Calculated properties

## ordered InP0.6Sb0.4 (R3m, rhombohedral)
PBEsol results
a: 4.333 Å
c-axis length: 53.31 Å

## Bi2Se2Te, sheet
PBE+D3 results
electron affinity (EA): 4.9 eV

## tetragonal PTO
PBE results
mean atomic volume: 14 Å³/atom
experiment: volume 12.67 Å³/atom (158 K, diffraction)

## Ni2Cu3(001) surface (C2/m, monoclinic), film thickness 7.9 Å
r2SCAN results
avg. NN distance r_NN: 2.415 Å
vertical distance between the film's topmost and bottommost nuclei: 6.850 Å
minimum interatomic distance: 2.375 Å

## cesium lead bromide(010) surface (Pnma, orthorhombic), film thickness 4.5 Å
HSE06@PBE results
E_vac − E_VBM: 6.4 eV
experiment: CsPbBr3 (orthorhombic perovskite, Pnma): ionisation energy 5.3 eV (polycrystalline film, measured in air, photoelectron spectroscopy in air)

## PtCu2(010) surface (Immm, orthorhombic), film thickness 9.2 Å
r2SCAN results
remark: doubtful: it includes the strain energy of another functional's geometry
surface energy per unit area: 1.8 J/m^2

## PbTiCl6 (R3, rhombohedral), isolated sheet, 2L
HSE03 results
remark: doubtful: the cells may differ in a second way, such as a distortion that only some of them made, so their differences needn't come from the stated change
calculated electronic band gap: 2.8 eV

## InAl2AsSb2(11-20) surface (P3m1, trigonal), film thickness 6.6 Å
LDA results
electron affinity (EA): 4.8 eV

## FeCo6 (R-3m, rhombohedral)
MACE-MPA-0 (machine-learned potential) results
lowest optical-branch frequency at the BZ center (negative for an imaginary mode): 54.43 1/cm

## copper tantalum selenide (P-43m, cubic)
PBEsol results
calculated electronic band gap: 1.5 eV
experiment: band gap 2.35 eV

## In3Se2S (Cm, monoclinic), isolated sheet, 1L
HSE06@PBE results
electron affinity (EA): 4.1 eV

## GaAlO3(10-11) surface (R-3, rhombohedral), film thickness 16.3 Å
PBE results
E_vac − E_VBM: 7.0 eV

## Na3HF2(001) surface (C2/m, monoclinic), film thickness 19.0 Å
PBE results
E_vac − E_VBM: 4.6 eV

## GeSSe (P2/m, monoclinic)
r2SCAN results
remark: doubtful: so small a gap may close between the k-points
calculated electronic band gap: 0.1 eV

## W3MoS4Te4 (Pm, monoclinic), P_S defect (site 2 of 4), 1/8 substitution
LDA results
near-Fermi-level density of states (DOS, window half-width ≈ 0.4 eV): 0.281 states/eV per atom

## ordered In0.5Ga0.5Se (Cm, monoclinic), isolated sheet, 3L
PBEsol+D3 results
cleavage energy E_cl: 0.7 J/m^2

## CdZnSnO4 (Imma), neutral Cd-on-Sn antisite, 28-atom cell
PBEsol results
average outward relaxation of the first-neighbor shell around the defect: 0.154 Å
largest displacement magnitude among host-lattice atoms: 0.189 Å

## layered hexagonal aluminum nitride(11-20) surface, film thickness 13.2 Å
PET-OMat-S (machine-learned potential) results
surface energy per unit area: 2.0 J/m^2

## Cd4Se3S (P-43m), Al substituting for Cd, 1 in 16
PET-OMat-S (machine-learned potential) results
substitution energy E_sub: -0.4 eV

## InGa2AlSb4 (R3m, rhombohedral)
PBEsol results
mean atomic volume: 30 Å³/atom

## TiRuNb2O8 (C222, orthorhombic)
PBEsol results
remark: doubtful: the cell and its end members may not have kept one structure
energy relative to the composition-weighted average of TiNbO4 and RuNbO4 in their I-4m2 forms: -50.84 meV atom⁻¹

## TaTiGeSi3 (C2, monoclinic)
PET-OMat-S (machine-learned potential) results
mean atomic volume: 15 Å³/atom

## tetragonal cesium superoxide
r2SCAN results
near-Fermi-level density of states (DOS, window half-width ≈ 0.2 eV): 2.250 states/eV per atom
mean Fermi velocity ⟨v_F⟩: 0.830 10⁵ m/s

## In2ScSbSe3Te3 (Imm2, orthorhombic)
PBE results
remark: doubtful: it includes the strain energy of another functional's geometry
energy relative to the composition-weighted average of In2Sb2Se3Te3 and In2Sc2Se3Te3 in their Imm2 forms: 21.75 meV atom⁻¹

## Sc2Co2SnSi (Fmm2)
PET-OMat-S (machine-learned potential) results
highest Γ-point phonon frequency of the simulation cell: 268.2 1/cm

## Ga2AlAsSb2 (P3m1, trigonal)
PET-OMAD-S (machine-learned potential) results
mean atomic volume: 27 Å³/atom

## Mg3ZnO4 (C2/m), (010) surface, 4.5 Å film
PBE+D3(BJ) results
E_vac − E_VBM: 4.2 eV

## zinc zirconate (C2/m, monoclinic)
PBE results
reciprocal of the direction-averaged inverse hole effective mass: 0.889 mₑ
VRH shear modulus G: 62.62 GPa
E_VRH: 160.9 GPa

## AuCuSn2 (P-3m1), (11-20) surface, 4.3 Å film
LDA results
remark: doubtful: it includes the strain energy of another functional's geometry
surface energy per unit area: 1.0 J/m^2

## Ca2Au2Pb (P4/mbm), (100) surface, 11.7 Å film
PET-MAD-S 1.6 (machine-learned potential) results
surface energy per unit area: 0.8 J/m^2

## TiTaNbMo3(010) surface (Cmm2, orthorhombic), film thickness 9.1 Å
r²SCAN+rVV10 results
vacuum work function: 4.8 eV

## GaAl5P2As4(010) surface (Cm, monoclinic), film thickness 18.0 Å
TPSS results
calculated E_g (direct): 1.535 eV